With DFT (PBE), we obtain for F8 Nb1 Y1 [P42/mmc, #131] a volume of 20.9 Å³/atom.
With DFT (PBE), we obtain for B6 Li1 S3 [R-3, #148] a volume of 11.7 Å³/atom.
Calculations on CoSeI [Pmmn] with r2SCAN+rVV10 yield a volume of 23.9 Å³/atom.
With r2SCAN meta-GGA, we obtain for Cu1 S3 Ta1 [Pnma, #62] (ISPIN = 1) a volume of 19.9 Å³/atom. Experiment gives Cu1 S3 Ta1 (Pnma) a volume of 19.80 Å³/atom (diffraction).
Calculations on Cr1 F6 W1 [R-3, #148] with r2SCAN+U yield a volume of 12.9 Å³/atom.
With r2SCAN meta-GGA, we obtain for Fe12 Si5 Zr2 [C2, #5] a volume of 12.8 Å³/atom.
With r2SCAN+rVV10, we obtain for Ag2 K2 S4 Ti1 [C222, #21] a volume of 24.6 Å³/atom.
With HSE06 hybrid DFT, we obtain for Ba2 Hf1 O6 Pb1 [R32, #155] a volume of 15.0 Å³/atom.